According to WC, D019 NbCo$_3$(0001) surface (8.3 Å thick) has a calculated band gap of 0.00 eV.
At the DFT-PBE level, LuSc$_2$N$_3$(10-10) surface (space group P-3m1) (8.4 Å thick) shows a calculated band gap of 0.00 eV.
At the DFT-HSE06 level, NaCl-type cesium bromide shows a calculated band gap of 5.69 eV. Measurements on CsBr (Pm-3m) find a band gap of 7.3 eV.
According to DFT-PBEsol, Zr$_2$Ti$_2$NbN$_5$(1 0 0) surface (space group C2/m) (8.9 Å thick) has a calculated band gap of 0.00 eV.
According to DFT-HSE06, Al$_5$InP$_4$As$_2$ (space group Cm) has a calculated band gap of 2.46 eV.
According to DFT-HSE06, a sheet of platinum(IV) sulfide (space group P-3m1) (1L) has a calculated band gap of 2.73 eV. When PtS2 (P-3m1) is measured, the optical gap is 1.6 eV (nanostructure, 1 layer).
According to DFT-r2SCAN, cubic perovskite BTO has a calculated band gap of 2.14 eV. In experiments on it, the band gap is 3.41 eV (thermal gap from high-temperature equilibrium conductivity (above 600 C), conductivity minimum vs PO2).
According to HSE06@PBE, a sheet of α-tin monoselenide (space group Pnma) (4-layer stack) has a calculated band gap of 1.11 eV. Measurements on SnSe (alpha phase monolayer, staggered black-phosphorus type, Pnma) find a band gap of 2.12 eV (monolayer, film, 4.2 K, scanning tunneling spectroscopy).